Computed values

compound & symmetry & system & functional & remark & result & experiment \\
\hline
MgZn2O3 & Immm & - & HSE06@PBE & - & calculated widest gap near the Fermi level 3.574 eV; calculated gap between filled and empty levels 3.574 eV & MgZn2O3 (alloy, P63mc): band gap 3.99 eV (film, optical transmission) \\
In2GaAlN4 & P3m1 & - & HSE06@PBE & - & calculated widest gap near the Fermi level 1.569 eV; calculated gap between filled and empty levels 1.569 eV & - \\
ordered Ga$_{0.75}$Al$_{0.25}$P$_{0.25}$As$_{0.75}$ & Pm & - & PBE+D3(BJ) & - & calculated widest gap near the Fermi level 1.056 eV; calculated gap between filled and empty levels 1.056 eV & - \\
Ti2Pt2GeSi & R3m & - & HSE & - & calculated widest gap near the Fermi level 1.673 eV; calculated gap between filled and empty levels 1.673 eV & - \\
HfTi3O8 & P-4m2 & neutral Hf vacancy, 48-atom cell & r²SCAN & - & calculated widest gap near the Fermi level 1.699 eV; calculated gap between filled and empty levels 0.000 eV & - \\
MgTe & F-43m & neutral Te vacancy, 32-atom cell & HSE06@PBE & - & calculated widest gap near the Fermi level 2.368 eV; calculated gap between filled and empty levels 2.368 eV & undoped MgTe (F-43m): band gap 3.6 eV \\
GeBi$_2$Te$_4$ & - & neutral $\mathrm{V_{Ge}}$ in a sheet, with +1% equibiaxial in-plane strain applied to a 28-atom cell & r²SCAN & - & calculated widest gap near the Fermi level 1.061 eV; calculated gap between filled and empty levels 0.000 eV & - \\
ordered In$_{0.2}$Al$_{0.8}$As$_{0.8}$Sb$_{0.2}$ & Imm2 & $\mathrm{Zn_{Al}}$ (site 2 of 4), on 1 of 12 sublattice sites & LDA & - & calculated widest gap near the Fermi level 0.756 eV; calculated gap between filled and empty levels 0.000 eV & - \\
rhombohedral LaAlO3 & R-3c & neutral La-on-Al antisite, 40-atom cell & r²SCANh & - & calculated widest gap near the Fermi level 5.809 eV; calculated gap between filled and empty levels 5.809 eV & undoped LaAlO3 (perovskite, R-3c): band gap 5.6 eV \\
ZnSr$_2$P$_2$ & C2/c & $\mathrm{S_{P}}$, on 1 of 12 sublattice sites & GGA-PBE & - & calculated widest gap near the Fermi level 0.797 eV; calculated gap between filled and empty levels 0.000 eV & - \\
SiO2 & I-4 & - & GGA-PBE & - & calculated widest gap near the Fermi level 5.645 eV; calculated gap between filled and empty levels 5.645 eV & SiO2 (phase not stated): band gap 8.8 eV (approximate value) \\
Ga2SeS & P-6m2 & - & rev-vdW-DF2 & - & calculated widest gap near the Fermi level 0.940 eV; calculated gap between filled and empty levels 0.940 eV & - \\
Sn$_2$ZrGeO$_8$ & I$\bar{4}$ & neutral $\mathrm{V_{O}}$ (next to 2 Sn and 1 Zr), 24-atom simulation cell & HSE06@PBE & - & calculated widest gap near the Fermi level 2.327 eV; calculated gap between filled and empty levels 2.327 eV & - \\
CdNa$_2$SiO$_4$ & C222$_1$ & - & GGA-PBEsol & - & calculated widest gap near the Fermi level 2.453 eV; calculated gap between filled and empty levels 2.453 eV & - \\
AlGa$_2$In$_3$P$_6$ & P3m1 & - & GGA-PBEsol & - & calculated widest gap near the Fermi level 0.736 eV; calculated gap between filled and empty levels 0.736 eV & - \\
SnSSe & P2/m & $\mathrm{Te_{Se}}$, on 1 of 8 sublattice sites & HSE & - & calculated widest gap near the Fermi level 1.225 eV; calculated gap between filled and empty levels 1.225 eV & SnSSe (alloy, P-3m1): band gap 1.59 eV (nanostructure, diffuse reflectance) \\
CsIO$_3$ & R3m & $\mathrm{P_{O}}$, on 1 of 27 sublattice sites & r²SCAN+D4 & - & calculated widest gap near the Fermi level 1.296 eV; calculated gap between filled and empty levels 0.934 eV & undoped CsIO3 (R3m): band gap 4.2 eV (powder) \\
Al$_2$ScGaO$_6$ & Imm2 & $\mathrm{P_{O}}$ (next to 2 Al and 1 Sc), on 1 of 24 sublattice sites & HSE & - & calculated widest gap near the Fermi level 1.775 eV; calculated gap between filled and empty levels 1.775 eV; net spin moment of the cell 1 μB; largest spin moment on one atom 0.312 μB & - \\
Na2ScCPO7 & #11 & As at the P position, 1 in 4 & HSE & - & calculated widest gap near the Fermi level 5.894 eV; calculated gap between filled and empty levels 5.894 eV & - \\
SnAl$_2$PbO$_6$ & R3 & neutral $\mathrm{V_{Sn}}$, 40-atom simulation cell & r²SCAN+rVV10 & - & calculated widest gap near the Fermi level 1.125 eV; calculated gap between filled and empty levels 0.281 eV & - \\
GaSe & - & Hg substituting for Ga in a sheet, under -1% of biaxial strain in its plane, 25% Hg & PBEsol+D3(BJ) & - & calculated widest gap near the Fermi level 1.675 eV; calculated gap between filled and empty levels 0.000 eV & - \\
wurtzite CdS & - & - & GGA-PBE & - & calculated widest gap near the Fermi level 1.107 eV; calculated gap between filled and empty levels 1.107 eV & band gap 2.41 eV \\
ordered In$_{0.25}$Ga$_{0.75}$Se$_{0.625}$S$_{0.375}$ & P3m1 & $\mathrm{Cd_{Ga}}$ (site 2 of 6), 16.7% Cd-doped & HSE & doubtful: the moment doesn't fit the electron count, so bands are partly filled on this k-mesh & calculated widest gap near the Fermi level 0.679 eV; calculated gap between filled and empty levels 0.000 eV; net spin moment of the cell 0.625 μB; largest spin moment on one atom 0.250 μB & - \\
scheelite HfGeO$_4$ & - & - & GGA-PBEsol & - & calculated widest gap near the Fermi level 4.238 eV; calculated gap between filled and empty levels 4.238 eV & - \\